Simulation summary

Na₃ClBr₂ [P3̄m1], at p = 0.5 GPa; GGA-PBEsol; calculated band gap Eg: 4.18 eV
Ti₃Mg₅ [I4/mmm]; HISS; calculated band gap Eg: 0.00 eV
TlTa₃ [P4/mmm], at p = 4.5 GPa; HSE; calculated band gap Eg: 0.00 eV
Al₂GaP₂Sb [Imm2]; GW (G0W0 from r2SCAN); calculated band gap Eg: 1.68 eV
Ca2LaFeO6 [Fm-3m]; evGW0@r2SCAN (remark: not the ground state); calculated band gap Eg: 2.59 eV
orthorhombic CuGeO₃, +1% biaxial strain parallel to (001); vdW-DF2 (remark: not the ground state); calculated band gap Eg: 0.00 eV; vs experiment: unstrained CuGeO3 (Pmma): optical gap = 3.5 eV (roughly, at an unstated temperature, from the absorption edge)
Al₃GaSc₂N₆ [P3m1]; HSE; calculated band gap Eg: 2.23 eV
GaTe [R3̄m]; DFT-LDA; calculated band gap Eg: 0.16 eV; vs experiment: GaTe (monoclinic layered, C2/m): band gap = 1.66 eV (photoluminescence)
Ge₂SSe₃ [Cm], -3.6% biaxial strain parallel to (001); GGA-PBEsol; calculated band gap Eg: 0.88 eV
Al₂MgO₄ spinel [Fd3̄m], -0.8% biaxial strain parallel to (111); GLLB-SC; calculated band gap Eg: 9.13 eV
SnS₂ [Fd3̄m], [001] axis strained uniaxially by -1.2%; HSE; calculated band gap Eg: 2.08 eV; vs experiment: unstrained SnS2 (CdI2 type, P-3m1): band gap = 2.21 eV (indirect, optical absorption)
CuGaSeTe [I212121]; HSE; calculated band gap Eg: 1.22 eV; vs experiment: CuGaSeTe (I-42d): band gap = 1.4 eV (film, optical transmittance and reflectance)
Hf2ZrGa3 [Cmmm], +2.25% biaxial strain in the (001) plane, other dimensions held; r²SCAN; calculated band gap Eg: 0.00 eV
AlGaB₂N₄ [Cm], -1.6% biaxial strain parallel to (100); GGA-PBEsol; calculated band gap Eg: 3.68 eV
LiMoTa₂ [P4/mmm]; HSEsol; calculated band gap Eg: 0.00 eV
SrO₂ [Immm]; MS2; calculated band gap Eg: 2.76 eV